copper chromium hafnium selenide CuCrHfSe4 in P2/m, No. 10, +2% uniaxial strain along [001] / GGA-PBEsol / largest spin moment on one atom 2.810 μB / energy relative to the unstrained cell 1.751 meV/atom / uniaxial stress, positive in tension 1.479 GPa
vanadium bismuth oxide V5Bi3O14 in Cm, No. 8 / r²SCAN / largest spin moment on one atom 1.350 μB
MnGeO4 in Cmmm, on the lattice of MnSnO4 / LDA+U / largest spin moment on one atom 3.155 μB
nickel aluminum oxide Ni2AlO4 in Fd-3m, No. 227 / r²SCAN / largest spin moment on one atom 1.390 μB
indium manganese iron oxide In2MnFeO6 in P-6m2, No. 187, +1.12% shear strain between [0001] and [1-100] / LDA / largest spin moment on one atom 4.072 μB
cadmium zinc nickel oxide CdZn3Ni8O16 in P-4m2, No. 115 / r²SCAN / largest spin moment on one atom 1.130 μB
MnPS3 in C2/m, +2% biaxial strain in the (001) plane / LDA / largest spin moment on one atom 3.896 μB / energy relative to the unstrained cell 5.983 meV/atom / mean in-plane stress, positive in tension 2.779 GPa [experiment: unstrained MnPS3 (C2/m): ordered moment 4.43 μB (for Mn, by neutron diffraction)]
neodymium lanthanum chloride NdLaCl4, 2D sheet / HSEsol / largest spin moment on one atom 3.498 μB
In2Os2O7 in Fd-3m / HSE06 / largest spin moment on one atom 1.684 μB
cobalt nickel oxide CoNiO2 in P2/m, No. 10, +2.4% biaxial strain in the (100) plane / GGA-PBE / largest spin moment on one atom 2.419 μB / energy relative to the unstrained cell 7.473 meV/atom / mean in-plane stress, positive in tension 5.459 GPa
potassium barium vanadium oxide KBa2V2O7 in I4mm, No. 107 / r²SCAN / largest spin moment on one atom 0.620 μB
manganese iron germanide MnFe2Ge2 in Pbcm, No. 57 / GGA-PBE / largest spin moment on one atom 3.420 μB
Fe in Fm-3m / SCAN (remark: doubtful) / largest spin moment on one atom 2.555 μB [experiment: Fe (fcc, Fm-3m): ordered moment 0.7 μB (for Fe, metastable fcc phase)]
lithium vanadium niobium oxide LiVNbO4 in P4322, No. 95 / PBE+U / largest spin moment on one atom 2.620 μB
Cd1 Ni2 O10 S2 in Fddd, No. 70 / r²SCAN / largest spin moment on one atom 1.650 μB
rubidium vanadium rhenium oxide RbVRe2O8 in P-3m1, No. 164 / PBE+U / largest spin moment on one atom 2.410 μB
vanadium copper aluminum germanide V2Cu2Al3Ge5 in Cmcm, No. 63 / GGA-PBE / largest spin moment on one atom 0.000 μB
MnSeO4F in Pnma / PBE+U / largest spin moment on one atom 3.880 μB
Ni4Co4CN in P4/mmm / HSE06 / largest spin moment on one atom 2.160 μB
Mo3CrN4 in C2/m, at 15 GPa / HSEsol / largest spin moment on one atom 2.133 μB
yttrium cobalt phosphide Y2CoP3 in P6/mmm, No. 191 / GGA-PBE / largest spin moment on one atom 0.000 μB
F1 Li1 Ni5 O5 in P4/mmm, No. 123 / r²SCAN / largest spin moment on one atom 1.600 μB
F3 Fe3 O4 P1 in R3, No. 146 / PBE+U / largest spin moment on one atom 3.750 μB
BaMn2As2 (barium manganese arsenide) in I4/mmm, No. 139, -1% biaxial strain in the (001) plane / GGA-PBEsol / largest spin moment on one atom 3.156 μB / energy relative to the unstrained cell 1.425 meV/atom / mean in-plane stress, positive in tension -1.001 GPa [experiment: unstrained BaMn2As2 (tetragonal ThCr2Si2-type, I4/mmm): ordered moment 3.88 μB (for Mn, 10 K, neutron powder diffraction)]